Q: What does DFT-r2SCAN give for AgZn(SeO$_4$)$_2$ (C2/m)?
A: The largest atomic magnetic moment is 0.47 μB, the saturation magnetisation μ_0M_s is 0.00 T and the energy gain of the FM state over the most stable alternative spin configuration is -9 meV per magnetic atom.

Q: What does r2SCAN+rVV10 give for Sc2TiIr5B2 (P4/mbm)?
A: The volume is 13.5 A^3/atom.

Q: What does r2SCAN+rVV10 give for a (010)-oriented surface of CdSiN$_2$ (Pna2$_1$)?
A: The specific surface energy is 2.16 J/m^2.

Task: estimate the DFT-r2SCAN result for NdB$_6$ (Pm$\bar{3}$m).
Answer: minimum plasma energy over polarizations 5.92 eV, middle principal plasma frequency normalised by the highest 1, solar absorption efficiency of a flat surface 41 %, luminous transmittance in daylight (10 nm film) 84 %, plasmonic figure of merit −ε′/ε″ at 633 nm 0.09 and R(633 nm) 19 %

Q: What does DFT-HSE06 give for ScVCl$_6$ (P$\bar{3}$1c)?
A: The computed smallest direct gap is 3.01 eV.

Task: estimate the r2SCAN with independent particles and HSE06's gap, where absorption reaches 1 per μm result for KAg2AsO4 (I-42m) (gap: HSE06, wavelength: 589, thickness: 500) (remark: by direct transitions alone, 1.01 eV above the indirect gap).
Answer: photon energy at which the absorption coefficient reaches 1 μm⁻¹ 2.89 eV

Q: What does r2SCAN+rVV10 give for Sb$_4$TeS$_2$ (R$\bar{3}$m)?
A: The rigidity modulus is 21 GPa and the modulus of elasticity is 52 GPa.

Q: What does r2SCAN+U give for Cu(IO3)2 (P21)?
A: The net spin moment is 0.00 μB per atom.

Q: What does DFT-HSE06 give for Mg$_2$OSe (Pmmn)?
A: The computed smallest direct gap is 3.62 eV, the ρ is 3.96 g/cm3 and the decomposition energy ΔE$_d$ (compound minus competing phases) is 67 meV/atom.

Experiment gives InSe (P-6m2) a band gap of 1.31 eV (4 K, near-band-edge photoluminescence peak).
Task: estimate the DFT-HSE06 result for epsilon-InSe.
Answer: computed bandgap 1.15 eV

Q: What does DFT-r2SCAN give for MgNi4Al3 (R-3m)?
A: The ρ is 5.81 g/cm3, the decomposition energy ΔE$_d$ (compound minus competing phases) is 12 meV/atom, the atomisation energy per atom is 4.43 eV/atom and the density of states at the Fermi level is 0.45 per eV per atom.

Q: What does rev-vdW-DF2 give for HoSeF (Pnma)?
A: The ΔH$_f$ is -2.96 eV/atom.

Q: What does HSE06+D3 give for SnAs$_4$S$_7$ (P$\bar{3}$m1)?
A: The net spin moment is 0.00 μB per atom.

Q: What does DFT-r2SCAN give for Y$_3$As$_2$Se (Immm)?
A: The electron-phonon resistivity at 300 K is 16.9 uOhm cm.

Task: estimate the DFT-r2SCAN result for Hf4CN (P-3m1) (remark: the magnetic order is undecided).
Answer: net spin moment 0.09 μB per atom

Q: What does HSE06 with spin-orbit coupling where it matters, averaged at 300 K, over all directions give for monoclinic Li$_2$TiO$_3$?
A: The average hole effective mass (HSE06) is 1.85 m_0.

Task: estimate the G₀W₀@r2SCAN result for BiIn$_2$Te$_3$ (P$\bar{3}$m1).
Answer: Fermi-level band narrowing in r2SCAN-based single-shot GW -2 %, occupied quasiparticle bandwidth from one-shot GW on r2SCAN 6.50 eV and G0W0 quasiparticle weight at the Fermi level (r2SCAN starting point) 0.743

Task: estimate the DFT-r2SCAN result for RbLaO$_2$ (R$\bar{3}$m).
Answer: ΔH$_f$ -2.83 eV/atom

Q: What does DFT-PBEsol give for Sc$_8$C$_2$N$_3$ (C2/m)?
A: The ΔH$_f$ is -1.08 eV/atom.

Q: What does HSEsol give for Mg$_4$Mo$_2$O$_9$ (C2/c) (remark: the magnetic order is undecided)?
A: The net spin moment is 0.13 μB per atom.

Q: What does r2SCAN+rVV10 give for NaCu$_3$As$_2$ (C2/m)?
A: The bulk modulus B is 72 GPa.

Measurements on Cd2Ge7O16 (P-4b2) find a volume of 11.85 Å³/atom (diffraction).
Q: What does DFT-HSE06 give for Cd$_2$Ge$_7$O$_{16}$ (P$\bar{4}$b2)?
A: The volume is 11.9 A^3/atom.

Task: estimate the DFT-PBEsol result for SrCu$_9$Zn$_2$ (I4$_1$/amd).
Answer: ρ 7.93 g/cm3, decomposition energy ΔE$_d$ (compound minus competing phases) 23 meV/atom and density of states at the Fermi level 0.34 per eV per atom

Experimentally, YOF (R-3m) has a band gap of 7.2 eV (powder).
Q: What does G0W0 with spin-orbit coupling give for rhombohedral YOF (R$\bar{3}$m)?
A: The computed bandgap is 7.62 eV.